DFT results

Task: estimate the r²SCAN result for Sn2PdAu4Ag (Pm, No. 6).
Answer: mean atomic volume 18.7 Å^3/atom

Q: What does SCAN give for AlRh2W (P4/mmm, No. 123) (-2% (100) biaxial strain)?
A: The mean atomic volume is 13.3 Å^3/atom.

Task: estimate the HSE12s result for plutonium(III) oxysulfide (P-3m1, No. 164) (+1.6% uniaxial deformation along [0001]).
Answer: mean atomic volume 18.5 Å^3/atom
When unstrained Pu2O2S (P-3m1) is measured, the volume is 18.13 Å³/atom (diffraction).

Task: estimate the MACE-MPA-0 (machine-learned potential) result for Ta2PbKO6 (Fm-3m, No. 225).
Answer: mean atomic volume 13.4 Å^3/atom

Q: What does PBEsol give for MgCd3S2Se2 (Cmmm, No. 65) (+0.5% uniaxial deformation along [010])?
A: The mean atomic volume is 20.6 Å^3/atom.

Task: estimate the r²SCAN result for La8P4Se2S (C2/m, No. 12) (-2.4% uniaxial deformation along [010]).
Answer: mean atomic volume 28.8 Å^3/atom

Task: estimate the r²SCAN result for InCu2RhSc4 (R-3m, No. 166) (P = 8 GPa).
Answer: mean atomic volume 17.1 Å^3/atom

Q: What does SevenNet-0 (machine-learned potential) give for Y4Zn3Ga (R-3m) (at 1 GPa)?
A: The mean atomic volume is 22.6 Å^3/atom.

Q: What does PBEsol give for Si4GeSn3 (P3m1) (+0.8% biaxial strain in the (0001) plane)?
A: The mean atomic volume is 25.8 Å^3/atom.

Task: estimate the PBEsol result for Ga3NAs2 (I-4m2, No. 119).
Answer: mean atomic volume 18.3 Å^3/atom

Q: What does r²SCAN give for TiZrHf6P2 (P4/mmm, No. 123)?
A: The mean atomic volume is 22.4 Å^3/atom.

Q: What does PBEsol give for TlPd2Pt (P4/mmm, No. 123) (+1.6% (001) biaxial strain)?
A: The mean atomic volume is 16.3 Å^3/atom.

Q: What does PET-OMat-S (machine-learned potential) give for Ni3Zn (I4/mmm, No. 139)?
A: The mean atomic volume is 11.3 Å^3/atom.

Task: estimate the OFR2 result for ZnMg2S2Se (I4mm, No. 107).
Answer: mean atomic volume 17.7 Å^3/atom

Task: estimate the r²SCAN result for Al4RhCu (Cmmm, No. 65).
Answer: mean atomic volume 14.1 Å^3/atom

Task: estimate the WC result for Ga6InP4Sb3 (Cm, No. 8).
Answer: mean atomic volume 24.3 Å^3/atom